{"compound": "titanium(III) oxide", "space_group": "C2/c, No. 15", "method": "r²SCAN+U", "formation energy per atom [eV per atom]": -3.13, "expt.": "Ti2O3 (β, R-3c): formation enthalpy -1520.9 kJ/mol (298 K)"}
{"compound": "vanadium dioxide(M)", "method": "r²SCAN+U+rVV10", "atomic volume [A^3/atom]": 9.8, "expt.": "volume 9.84 Å³/atom (diffraction)"}
{"compound": "VTc2O6", "space_group": "P4_2/mnm, No. 136", "method": "r²SCAN+U", "bulk modulus B0 [GPa]": 253}
{"compound": "AlTa3N6", "space_group": "C2/m, No. 12", "method": "r²SCAN", "atomic volume [A^3/atom]": 12.2}
{"compound": "Tc3Rh", "space_group": "P6_3/mmc, No. 194", "method": "r²SCAN", "bulk modulus B0 [GPa]": 303}
{"compound": "Fe2GeO5", "space_group": "Pnnm, No. 58", "method": "HSE06", "calculated minimum vertical gap between the valence and conduction bands [eV]": 3.67, "density [g cm⁻³]": 4.41, "energy relative to the most stable decomposition products [meV/atom]": 36}
{"compound": "Na7AgPd4Te7Se", "space_group": "Cm", "method": "r²SCAN", "density [g cm⁻³]": 5.28, "energy relative to the most stable decomposition products [meV/atom]": 38, "atomisation energy per atom [eV per atom]": 3.00}
{"compound": "Sc2TaOs5B2", "space_group": "P4/mbm, No. 127", "system": "plane: (0 0 1), along: 1 0 0", "method": "r²SCAN", "(001)[100] ideal shear strength [GPa]": 21.2, "shear strain at maximum shear stress [%]": 18}
{"compound": "GeTeSe", "space_group": "P3m1, No. 156", "method": "r²SCAN+rVV10", "formation energy per atom [eV per atom]": -0.01}
{"compound": "PdSi6", "space_group": "R-3m, No. 166", "method": "r²SCAN", "formation energy per atom [eV per atom]": 0.07}
{"compound": "MnFeO(PO4)", "space_group": "C2/c, No. 15", "method": "r²SCAN+U", "maximum spin polarization of the current over all directions [%]": 0.00, "max. AM spin splitting [eV]": 0.00, "avg. altermagnetic splitting ΔE_avg [eV]": 0.000, "energy gain of the most stable altermagnetic configuration over the lowest non-altermagnetic one [meV per magnetic atom]": -4.8}
{"compound": "Ta3Bi5", "space_group": "Pmma, No. 51", "method": "r²SCAN+rVV10", "formation energy per atom [eV per atom]": 0.02}
{"compound": "Pt3S2", "space_group": "R32, No. 155", "method": "r²SCAN+rVV10", "magnetic moment per atom [μ_B/atom]": 0.00}
{"compound": "NpPd2Sb", "space_group": "Fm-3m", "method": "r²SCAN+rVV10", "atomic volume [A^3/atom]": 19.9}
{"compound": "ZrTiO3", "space_group": "P2_1, No. 4", "method": "r²SCAN+U", "magnetic moment per atom [μ_B/atom]": 0.00}
{"compound": "LaAu3Zn5", "space_group": "P63/mmc", "method": "r²SCAN", "atomic volume [A^3/atom]": 18.5}
{"compound": "orthorhombic perovskite sodium nickel fluoride", "system": "transition: Néel", "method": "r²SCAN linear response, Monte Carlo", "antiferromagnetic ordering temperature T_N from linear-response exchange parameters [K]": 186, "expt.": "Néel temperature 149 K (orthorhombic distorted perovskite)"}
{"compound": "SrScO", "space_group": "P2/m", "method": "r²SCAN", "density [g cm⁻³]": 3.07, "energy relative to the most stable decomposition products [meV/atom]": 45, "atomisation energy per atom [eV per atom]": 4.99, "electronic density of states at the Fermi level N(EF) [per eV per atom]": 0.31}
{"compound": "YMnTe3", "space_group": "Cmcm, No. 63", "method": "r²SCAN+rVV10", "highest magnetic moment on any atom [μB]": 4.10, "net magnetization [T]": 0.34, "absolute spin polarisation at the Fermi level [%]": 86, "energy of the lowest non-ferromagnetic order relative to the ferromagnetic state [meV per magnetic atom]": 52}
{"compound": "magnesium orthogermanate", "space_group": "Imma, No. 74", "method": "r²SCAN", "density [g cm⁻³]": 4.30, "energy relative to the most stable decomposition products [meV/atom]": 8, "atomisation energy per atom [eV per atom]": 5.21, "expt.": "Mg2GeO4 (olivine, Pnma): density 4.04 g/cm³"}
{"compound": "LaCoC", "space_group": "P4_2/mmc, No. 131", "system": "element: Co, hole: whole", "method": "r²SCAN, with a whole hole", "X-ray absorption cross section at the first maximum of the cobalt K edge in the full-core-hole approximation [Mb]": 0.0135}
{"compound": "Sr3VO5", "space_group": "P1, No. 1", "method": "r²SCAN+U", "calculated minimum vertical gap between the valence and conduction bands [eV]": 1.18}
{"compound": "Mn3FeBe2B4", "space_group": "Amm2", "method": "r²SCAN", "G-modulus [GPa]": 219, "Young's modulus [GPa]": 523}
{"compound": "Mn2PtO6", "space_group": "P-31m, No. 162", "method": "r²SCAN+U+rVV10", "bulk modulus B0 [GPa]": 78}